[r2SCAN] Mg3PdAl3Si2 (magnesium palladium aluminum silicide) in P-62m: volume = 17.1 Å³ per atom
[r2SCAN+rVV10] Cs3UPu2Se6 (cesium uranium plutonium selenide) in C2/m: volume = 33.8 Å³ per atom
[r2SCAN+rVV10] AgGa4S7 in Pmn21: volume = 23.9 Å³ per atom
[r2SCAN] Y-Mn-Fe compound Y3Mn2Fe7 in R-3m: volume = 16.4 Å³ per atom
[r2SCAN] Ni-Pt-Au compound NiPt2Au in P4/mmm: volume = 14.8 Å³ per atom
[r2SCAN+U+rVV10] EuCr2F12 in P-1: volume = 11.9 Å³ per atom
[r2SCAN] RuSbP in P2_1/c: volume = 18.7 Å³ per atom
[r2SCAN+rVV10] Sr2HgO2At2 in C2/m: volume = 27.0 Å³ per atom
[r2SCAN] IrCu4Zn in Cmmm: volume = 12.3 Å³ per atom
[r2SCAN] SrRhF5 (strontium rhodium fluoride) in P2_1/c: volume = 13.5 Å³ per atom
[r2SCAN] La2AlGe6 in C2/m: volume = 22.0 Å³ per atom
[r2SCAN] Nb-Fe-Ni-Al compound NbFeNiAl in F-43m: volume = 13.2 Å³ per atom
[r2SCAN] Hf2BiAs in P63/mmc: volume = 22.4 Å³ per atom
[r2SCAN] Ba3Pd4Sn2 in C2/m: volume = 28.9 Å³ per atom
[r2SCAN] rock-salt AgF in Fm-3m: volume = 14.9 Å³ per atom; vs experimental value: volume = 14.89 Å³/atom (diffraction)
[r2SCAN] Sr2PdZrO6 (strontium palladium zirconium oxide) in P2_1/c: volume = 12.9 Å³ per atom
[r2SCAN] YMgZnAl in F-43m: volume = 20.4 Å³ per atom
[r2SCAN+rVV10] Sr2BiSnSe5 (strontium bismuth tin selenide) in Cmc2_1: volume = 28.7 Å³ per atom
[r2SCAN] Ba-Mg-Zn compound Ba2MgZn in P4/mmm: volume = 37.6 Å³ per atom
[r2SCAN+U] Ba3Co2O8 (barium cobalt oxide) in R-3m: volume = 15.4 Å³ per atom
[r2SCAN] Ba-Ca compound BaCa2 in Immm: volume = 50.2 Å³ per atom
[r2SCAN] Sc-Ta-Mn compound ScTa4Mn5 in P4/mmm: volume = 15.3 Å³ per atom
[r2SCAN] V-Mo-Al compound V2Mo2Al in C2/m: volume = 14.5 Å³ per atom
[r2SCAN] Y6Mg2ON in Fm-3m: volume = 22.9 Å³ per atom
[r2SCAN] Rb2SrF4 in Pbca: volume = 22.1 Å³ per atom
[r2SCAN+rVV10] AuSn2Se4 (gold tin selenide) in Cc: volume = 25.6 Å³ per atom
[r2SCAN] Sc-Mg-Cu compound Sc6MgCu5 in Cmmm: volume = 17.8 Å³ per atom
[r2SCAN] Hf-Co compound Hf3Co in Imm2: volume = 19.2 Å³ per atom
[r2SCAN] AgAuF in P3m1: volume = 14.9 Å³ per atom
[r2SCAN] Ba-Cu-Al compound BaCuAl2 in R3m: volume = 24.9 Å³ per atom
[r2SCAN+U] Ba3CaMo2O9 in C2: volume = 14.5 Å³ per atom
[r2SCAN] Ca-Pd-Sn compound CaPd6Sn4 in P-6m2: volume = 19.2 Å³ per atom